DFT results

Crystal	Space group	Case	Theory	Remark	Result	experimental value
chalcopyrite silver gallium selenide	-	-	SCAN	-	isotropic shear modulus 18.3 GPa; isotropic Young's modulus 49.7 GPa; isotropic Poisson's ratio 0.359; elastic constant C11 78.0 GPa; elastic constant C12 49.7 GPa; elastic constant C13 51.0 GPa	C11 80.1 GPa (inelastic neutron scattering), C12 51.6 GPa (inelastic neutron scattering), C13 52.6 GPa (inelastic neutron scattering)
tetragonal rutile tin dioxide	-	-	optB86b-vdW	-	volume 12.3 Å³/atom	volume 11.92 Å³/atom (diffraction)
rock-salt NaBr	Fm-3m	-	revPBE+D3	-	volume 25.6 Å³/atom	volume 26.64 Å³/atom (diffraction)
D022 VPt3	I4/mmm	-	AM05	-	formation energy -0.47 eV/atom	formation enthalpy -110 kJ/mol, or -0.284 eV/atom (direct synthesis calorimetry at 1473 K)
AsI3	R-3	-	HSE06+D3	-	lattice constant a 7.036 Å; lattice constant c 19.963 Å	a = 7.19, c = 21.38 Å (DO5)
C40 tantalum disilicide	-	-	optB88-vdW	-	lattice constant a 4.829 Å; lattice constant c 6.601 Å	a = 4.783, c = 6.565 Å (hexagonal)
K2CuNbS4	Fddd, no. 70	based on the r²SCAN-rVV10 crystal structure	mTASK	-	calculated least direct gap 2.83 eV	-
TlCr5Se8	C2/m, no. 12	-	AM05	in its own antiferromagnetic order	magnetic moment 0.00 μB/atom	-
wurtzite gallium nitride	P63mc, no. 186	structure from r2SCAN relaxation	G0W0 from HSE06	-	calculated least direct gap 3.82 eV	band gap 3.39 eV (300 K)
C15 ZrCo2	-	-	optB86b-vdW	-	lattice constant a 6.845 Å	a = 6.9 Å (C15)
Na2Ti3O7 (sodium trititanate)	P21/m, no. 11	-	BEEF-vdW	-	volume 12.5 Å³/atom	volume 12.16 Å³/atom (diffraction)
L12 LuPt3	Pm-3m	-	DFT (r2SCAN)	-	lattice constant a 4.052 Å	a = 4.027 Å (X-ray powder diffraction)
XA-type Fe2CoSi	-	-	BEEF-vdW, with its ensemble's spread	-	formation energy -0.34 eV/atom	-
antifluorite diberyllium boride	-	-	DFT (r2SCAN)	-	bulk modulus 148 GPa	bulk modulus 126 GPa (ceramic, ultrasonic velocity)
empressite (AgTe)	-	based on the r²SCAN-rVV10 crystal structure	r2SCAN with spin-orbit coupling	-	calculated band gap 0.49 eV	band gap 0.73 eV (orthorhombic)
BaHgSe2	Pmc21, no. 26	-	r2SCAN+rVV10, corrected for spin-orbit coupling	-	formation energy -1.37 eV/atom	-
RbCaF3 (rubidium calcium fluoride)	Pm-3m, no. 221	-	vdW-DF-cx	-	volume 17.7 Å³/atom	volume 17.56 Å³/atom (diffraction)
Zr5Ge3	P63/mcm, no. 193	structure from r2SCAN relaxation	RPA	from hcp Zr	formation energy -0.86 eV/atom	-
chalcopyrite manganese germanium diarsenide	-	-	BEEF-vdW	-	spin moment of Mn 3.92 μB	-
defect chalcopyrite ZnGa2Se4	I-4	-	DFT (r2SCAN)	-	cohesive energy 3.24 eV per atom	-
Cu3N (copper nitride)	Pm-3m, no. 221	-	BLYP	without LO-TO splitting	highest zone-center phonon 575 cm-1	Cu3N (cubic anti-ReO3, Pm-3m): highest zone-centre phonon 629.1 cm⁻¹ (film, FTIR reflectivity and transmissivity)
langbeinite thallium cadmium sulfate	-	-	r2SCAN0	-	volume 14.8 Å³/atom	volume 14.69 Å³/atom (diffraction)
RbTiO(PO4) (rubidium titanyl phosphate)	Pna21, no. 33	-	rev-vdW-DF2	-	lattice constant a 13.007 Å; lattice constant b 6.535 Å; lattice constant c 10.576 Å	a = 12.963, b = 6.503, c = 10.562 Å (293 K, diffraction, on the paper's own axes)
gamma-silicon nitride	Fd-3m, no. 227	-	RPBE	-	formation energy -0.72 eV/atom	formation enthalpy -776 kJ/mol (powder, oxide melt drop solution calorimetry)